DFT results

Task: estimate the PET-OMAD-S (machine-learned potential) result for monoclinic ordered ZnS0.75Se0.25 in Pm, #6.
Answer: formation enthalpy -0.78 eV per atom

Q: What does DFT (PBEsol) give for orthorhombic CoFe6Pd in Amm2, #38 (shear strain of +2.25% between the [100] and [010] directions)?
A: The magnetization M is 2.24 μ_B/atom.

Q: What does HSE06@PBE give for 2H-SiC in P63mc (-0.5% uniaxial strain along [0001])?
A: The calculated minimum direct energy gap is 5.044 eV.
When unstrained SiC (3C, F-43m) is measured, the smallest direct gap is 6.0 eV (298 K).

Task: estimate the DFT (PBEsol) result for InGaP2 in P3m1 (+1% uniaxial strain along [11-20]).
Answer: lattice parameter a 3.988 Å, lattice parameter c 13.18 Å, D_calc 4.481 g cm⁻³, mean nearest-neighbour distance 2.421 Å, minimum first-shell distance around P 2.358 Å and longest center-to-vertex distance in the P coordination polyhedron 2.548 Å

Q: What does DFT (PBE) give for Ir in Im-3m?
A: The volume is 15.1 Å^3/atom.
As measured, Ir (Fm-3m) has a volume of 14.15 Å³/atom (diffraction).

Task: estimate the DFT (PBE) result for tetragonal ordered Zr1.5Ti1.5InC in P-4m2, #115 ((001) biaxial strain, ε = +1.5%).
Answer: density of states within about 0.2 eV of the Fermi energy 0.704 states/eV per atom, strain energy 6.129 meV per atom and ⟨σ∥⟩ (tension positive) 4.277 GPa

Task: estimate the DFT (PBE) result for orthorhombic InN6Sc5 in Cmmm, #65 (shear strain of +4.5% between the [100] and [001] directions).
Answer: strain energy 11.40 meV per atom and stress in shear 6.880 GPa

Q: What does PW91 give for tetragonal CrFe2Hf in P4/mmm, #123?
A: The density of states within about 0.2 eV of the Fermi energy is 1.086 states/eV per atom and the avg. Fermi velocity vF is 2.117 10⁵ m/s.

Task: estimate the r2SCAN meta-GGA result for Fe2Ni in Fm-3m.
Answer: density of states within about 0.2 eV of the Fermi energy 0.760 states/eV per atom, avg. Fermi velocity vF 3.508 10⁵ m/s, spin polarization around the Fermi energy -66.15 % and maximum atom-resolved spin moment 3.077 Bohr magnetons

Task: estimate the DFT (PBEsol) result for tetragonal InN3Sc2 in P4/mmm, #123 (ε = +4.5% along [001], all other strain components zero).
Answer: strain energy 20.60 meV per atom and uniaxial stress (tension positive) 11.44 GPa

Q: What does DFT (PBEsol) give for ZrVGe4 in F222?
A: The D_calc is 7.471 g cm⁻³, the mean nearest-neighbour distance is 2.641 Å, the lattice parameter a is 5.032 Å, the b-axis length is 8.617 Å, the lattice parameter c is 8.870 Å and the average nearest-neighbor distance at the 10-coordinate Zr site is 2.797 Å.

Q: What does RPBE give for tetragonal AlFeMo in I4mm, #107?
A: The volume is 13.5 Å^3/atom.

Task: estimate the DFT (PBEsol) result for tetragonal NbO4V in P-42_1m, #113.
Answer: formation enthalpy -2.62 eV per atom

Q: What does DFT (PBE) give for defect chalcopyrite zinc indium telluride ((001) biaxial strain, ε = +1.6%)?
A: The strain energy is 1.989 meV per atom and the ⟨σ∥⟩ (tension positive) is 0.567 GPa.

Task: estimate the DFT-LDA result for tetragonal O9Ru2SnSr3 in P4/mmm, #123 ((110) biaxial strain, ε = +2%).
Answer: magnetization M 0.26 μ_B/atom

Q: What does PET-MAD-S 1.6 (machine-learned potential) give for rhombohedral Al3AsB2P4 in R3m, #160?
A: The volume is 17.4 Å^3/atom.

Q: What does SevenNet-0+D3(BJ) (machine-learned potential) give for Be3ZnO3Se in Pm (-1.5% uniaxial strain along [100])?
A: The strain energy is 0.764 meV per atom and the uniaxial stress (tension positive) is -1.505 GPa.

Q: What does DFT (PBEsol) give for a freestanding sheet of germanium selenide (GeSe) (uniaxially strained by +1.2% along a shortest lattice vector)?
A: The strain energy is 0.668 meV per atom and the uniaxial stress (tension positive) is 0.524 N/m.

Q: What does DFT (PBEsol) give for tetragonal ordered LaScSn0.5Si0.5 in I4mm, #107 ((001) biaxial strain, ε = -0.5%)?
A: The lattice parameter a is 4.376 Å, the lattice parameter c is 16.36 Å, the D_calc is 5.454 g cm⁻³, the mean nearest-neighbour distance is 3.004 Å, the minimum first-shell distance around Sn is 3.036 Å and the longest center-to-vertex distance in the Sn coordination polyhedron is 3.377 Å.

Task: estimate the HSE06@PBE result for trigonal selenium (Se) in P3_121, #152 (-2.4% biaxial (0001) strain at constant perpendicular cell length).
Answer: calculated minimum direct energy gap 0.919 eV
Measurements on unstrained Se (P3221) find a smallest direct gap of 1.95 eV (at an unstated temperature).

Task: estimate the PET-OMAD-S (machine-learned potential) result for ZrVSi2 in Pmn21 (+5.4% shear strain between [001] and [010]).
Answer: strain energy 16.42 meV per atom and stress in shear 6.375 GPa

Task: estimate the DFT-LDA result for hexagonal N2SnTi4Zn in P-6m2, #187 ((0001) biaxial strain, ε = -1%).
Answer: relative change in the (0001) interplanar spacing 0.846 %

Task: estimate the MACE-MPA-0 (machine-learned potential) result for tetragonal Cd2LaN4Ta in I-4m2, #119.
Answer: lowest q = 0 optical phonon frequency ν_opt (minus sign if imaginary) -230.9 cm⁻¹

Q: What does DFT (PBE) give for tetragonal Ba2O6PbSn in P4/mmm, #123 (uniaxial strain ε = +0.75% along [100])?
A: The calculated band gap is 0.00 eV.